We ran PBEsol+D3 on Cs₂H₄Mg (I4/mmm) and found that its calculated smallest direct gap is 3.194 eV.
When MgCN2 (P63/mmc) (-3.6% uniaxial strain along [1-100], other dimensions held) is calculated with hybrid DFT (HSE06), the calculated smallest direct gap is 5.289 eV, the energy relative to the unstrained cell is 7.644 meV/atom and the uniaxial stress, positive in tension is -6.088 GPa.
We ran MN15-L on matlockite-type BrFSr (P4/nmm) and found that its calculated smallest direct gap is 5.789 eV.
We ran GW (G0W0 from HSE06) on ordered In₀.₄Al₀.₆N (R3m) (pressure: 20 GPa) and found that its calculated smallest direct gap is 2.788 eV.
When CsAg2TlCl4 (P2/m) is calculated with AK13, the calculated smallest direct gap is 3.886 eV.
When B1 MgSe (sheared by +1.8% between the [110] and [001] axes) is calculated with evGW@r²SCAN, the calculated smallest direct gap is 4.406 eV. In experiments on unstrained MgSe (zinc blende, F-43m), the band gap is 4.05 eV (300 K).
When GaAl3N4 (C2/m) (at 8 GPa) is calculated with hybrid DFT (HSE06), the calculated smallest direct gap is 5.181 eV. Measurements on Al0.75Ga0.25N (alloy, wurtzite, P63mc) find a band gap of 5.25 eV (film, 300 K, deep-UV photoluminescence).
We ran DFT (LDA) on F₂Se₂Sr₂Zn (P4̄m2) (in the Sr₂ZnTe₂F₂ lattice) and found that its calculated smallest direct gap is 1.601 eV.
We ran QSGW on OZn (P3m1) and found that its calculated smallest direct gap is 3.842 eV. As measured, OZn (wurtzite, P63mc) has a band gap of 3.37 eV.
When BaO₆SrZr₂ (Imm2) is calculated with HSE12, the calculated smallest direct gap is 5.587 eV.
When Mg₂Si (Fm3̄m) (biaxial ε_∥ = +1%, (111) plane) is calculated with rSCAN, the calculated smallest direct gap is 2.164 eV. In the lab, unstrained Mg2Si (Fm-3m) shows a smallest direct gap of 2.17 eV.
When CuC₂NH₂Br (P1̄) (biaxial ε_∥ = -2.4%, (010) plane) is calculated with vdW-DF-cx, the calculated smallest direct gap is 1.129 eV.
When CdSe₄TeZn₄ (R3m) (pressure: 1 GPa) is calculated with LAK, the calculated smallest direct gap is 0.563 eV.
When AgNCO (P21/m) is calculated with HISS, the calculated smallest direct gap is 5.337 eV.
When O₂Te (Fdd2) is calculated with WC, the calculated smallest direct gap is 3.699 eV. As measured, O2Te (alpha-O2Te (paratellurite), P41212) has a smallest direct gap of 3.79 eV (powder, diffuse reflectance spectroscopy).
When AgF₆K (R3̄m) (pressure: 1.5 GPa) is calculated with DFT (LDA), the calculated smallest direct gap is 1.339 eV.
We ran DD-r²SCANH on ScInN2 (I41/amd) and found that its calculated smallest direct gap is 2.800 eV.
We ran r²SCAN+rVV10 on MgCd2S3 (P3m1) and found that its calculated smallest direct gap is 1.915 eV.
When Be₂CdS₃ (I4̄m2) is calculated with HSE03, the calculated smallest direct gap is 3.597 eV.
We ran TASK on HfO₃Sr (R3c) (in the SrTiO₃ lattice) and found that its calculated smallest direct gap is 5.956 eV. Experimentally, HfO3Sr (Pnma) has a band gap of 6.1 eV (film, spectroscopic ellipsometry).
When GaInRb₂S₄ (P2/m) is calculated with hybrid DFT (HSE06), the calculated smallest direct gap is 2.675 eV.
We ran hybrid DFT (HSE06) on ordered BaS₀.₈Se₀.₂ (C2/m) and found that its calculated smallest direct gap is 3.163 eV and its hole mass (harmonic mean over directions) is 0.592 m_e.
When Al₂As₂InSb (Pm) (in the GaAl₂As₂Sb lattice) is calculated with hybrid DFT (HSE06), the calculated smallest direct gap is 0.983 eV.
When Ga3BP3Sb (Amm2) is calculated with WC, the calculated smallest direct gap is 0.787 eV.